Computed values

Formula & Symmetry & Case & Method & Remark & Formation energy [eV per atom] & experimental value \\
\hline
Mo2 Ta3 W1 & Amm2 & - & MACE-MPA-0 (machine-learned potential) & - & -0.09 & - \\
C1 Ge2 Si2 Sn1 & P3m1 & - & LAK & doubtful: it includes the strain energy of another functional's geometry & 0.48 & - \\
ordered CdTe0.75Se0.25 & P-43m & - & vdW-DF-cx & - & -0.30 & - \\
Mg2 O8 Si1 Sn1 Zn2 & Imm2 & - & AM05 & - & -2.15 & - \\
C1 Ge2 Pb2 Sn1 & I-4m2 & - & PBEsol & - & 0.71 & - \\
Ba2 C1 Li2 S1 & P-6m2 & - & PBEsol & - & -0.39 & - \\
Ag2 F5 Na3 & Immm & - & PBE+D3(BJ) & doubtful: it includes the strain energy of another functional's geometry & -2.00 & - \\
As1 Bi4 Ga4 In4 Sb3 & R3m & - & optB88-vdW & doubtful: it includes the strain energy of another functional's geometry & 0.01 & - \\
Nb1 Se4 W1 & Pmmn & free-standing 2D crystal, thickness 1 layer & MACE-MPA-0 (machine-learned potential) & doubtful: it includes the strain energy of another functional's geometry & -0.73 & - \\
Nb1 O8 V3 & Pmm2 & - & vdW-DF-cx & doubtful: it includes the strain energy of another functional's geometry & -2.51 & - \\
demicheleite-(I) (bismuth sulfoiodide) & Pnma & - & SevenNet-0+D3(BJ) (machine-learned potential) & - & -0.66 & formation enthalpy = -121.7 kJ/mol (powder, 298 K, EMF of concentration cells) \\
Hf1 S2 Se2 Ta1 & Pm & free-standing 2D crystal, thickness 1 layer & optB88-vdW & - & -1.24 & - \\
tetragonal zirconia & - & - & LDA & doubtful: it includes the strain energy of another functional's geometry & -3.88 & ZrO2 (phase not stated): formation enthalpy = -259 kcal/mol (298 K) \\
Ga2 Ge1 Pt6 & P-6 & - & optB88-vdW & - & -0.34 & - \\
3R-tantalum disulfide & - & free-standing 2D crystal, thickness 1 layer & PET-MAD-S 1.6 (machine-learned potential) & doubtful: it includes the strain energy of another functional's geometry & -1.20 & - \\
WMoSeTe3 & C2/m & sheet, 1 layer & rev-vdW-DF2 & - & -0.18 & - \\
zinc-blende Sn0.5Ge0.5 & - & - & RPBE & doubtful: it includes the strain energy of another functional's geometry & 0.03 & - \\
Mo1 Re2 Te8 W1 & Pm & - & PBE+D3(BJ) & - & -0.07 & - \\
Ag1 Cd2 Sc3 Sn3 & Amm2 & - & PBE & doubtful: it includes the strain energy of another functional's geometry & -0.33 & - \\
Al1 In1 N4 Sc2 & Pmmm & - & MACE-MPA-0+D3(BJ) (machine-learned potential) & - & -1.28 & - \\
Al3 B1 Ga1 N8 Sc3 & Pm & - & PBEsol & - & -1.25 & - \\
β-Li2SO4 & P21/c & - & PBE+D3 & doubtful: it includes the strain energy of another functional's geometry & -2.02 & formation enthalpy = -334.2 kcal/mol, or -2.07 eV/atom (298 K) \\
ordered Al0.25In0.75P & P-43m & - & PET-OMat-S (machine-learned potential) & - & -0.32 & - \\
Fe1 S4 Ti2 & C2/m & - & PBE & - & -1.16 & - \\
antifluorite potassium hexabromoplatinate(IV) & - & - & PW91 & doubtful: it includes the strain energy of another functional's geometry & -1.11 & formation enthalpy = -1040 kJ/mol (single crystal, 298 K) \\
F6 Na2 Th1 & P-62m & - & PET-MAD-S 1.6 (machine-learned potential) & - & -3.87 & - \\
Ga3PAsSb & Imm2 & - & PBE & - & -0.27 & - \\
Mg1 N4 Sr4 Zn1 & Cmmm & - & PBEsol & doubtful: it relaxed to a cell whose proportions differ from the given one's by over 8% & -0.62 & - \\
CsNaAu2 & P4/mmm & - & PBE & - & -0.25 & - \\
Pt1 Se1 Te1 & P3m1 & - & PET-OMAD-S (machine-learned potential) & doubtful: it includes the strain energy of another functional's geometry & -0.38 & - \\
wurtzite AlP & P63mc & - & r2SCAN & - & -0.74 & AlP (F-43m): formation enthalpy = -39.3 kcal/mol (298 K) \\
AsSbSe2Te & R3m & - & PET-OMat-S+D3(BJ) (machine-learned potential) & - & -0.12 & - \\